Calculated properties

crystal & symmetry & case & method & remark & result & experiment \\
\hline
InAl5N6 & P3m1 & - & revPBE+D3(BJ) & - & calculated widest gap near the Fermi level 1.498 eV; calculated gap between filled and empty levels 1.498 eV & - \\
hexagonal GST225 & - & - & PBE & - & calculated widest gap near the Fermi level 0.354 eV; calculated gap between filled and empty levels 0.354 eV & optical gap 0.5 eV (hexagonal) \\
trigonal Al₆As₂PSb₃ & P3m1 & - & B3LYP & - & calculated widest gap near the Fermi level 1.600 eV; calculated gap between filled and empty levels 1.600 eV & - \\
Ba3HfTi2O9 & Cmm2 & - & PBEsol & - & calculated widest gap near the Fermi level 2.239 eV; calculated gap between filled and empty levels 2.239 eV & - \\
CsCl-type RbI & Pm-3m & S substituting for I, 1 in 16 & PBEsol & - & calculated widest gap near the Fermi level 2.811 eV; calculated gap between filled and empty levels 0.000 eV & undoped RbI (Fm-3m): optical gap 5.7 eV (lowest absorption peak) \\
novgorodovaite (CaCH₂O₃Cl) & - & Mg(Ca), 1 of 4 replaced & r2SCAN & - & calculated widest gap near the Fermi level 3.810 eV; calculated gap between filled and empty levels 3.810 eV & - \\
trigonal MoSSe & P3m1 & - & PBE+rVV10L & - & calculated widest gap near the Fermi level 0.521 eV; calculated gap between filled and empty levels 0.521 eV & MoSSe (P3m1): band gap 1.96 eV (film, 1 layer, 13 K, scanning tunnelling spectroscopy) \\
2H epsilon-gallium monoselenide & - & - & rSCAN & - & calculated widest gap near the Fermi level 1.227 eV; calculated gap between filled and empty levels 1.227 eV & band gap 2.03 eV (300 K, quoted from Bube 1960) \\
monoclinic NbO₈Sc₂Ta & P2 & - & optB88-vdW & - & calculated widest gap near the Fermi level 3.520 eV; calculated gap between filled and empty levels 3.520 eV & - \\
Zn2SeTe & P3m1 & - & PBE & - & calculated widest gap near the Fermi level 0.574 eV; calculated gap between filled and empty levels 0.574 eV & ZnSe0.5Te0.5 (alloy, F-43m): band gap 2.12 eV \\
SnSi3 & P-4m2 & - & HSE06@PBE & - & calculated widest gap near the Fermi level 0.718 eV; calculated gap between filled and empty levels 0.718 eV & - \\
molybdenum dioxydibromide & - & Cl(O) (site 2 of 2) in a sheet, x_Cl = 25% & HSEsol & doubtful & calculated widest gap near the Fermi level 1.000 eV & - \\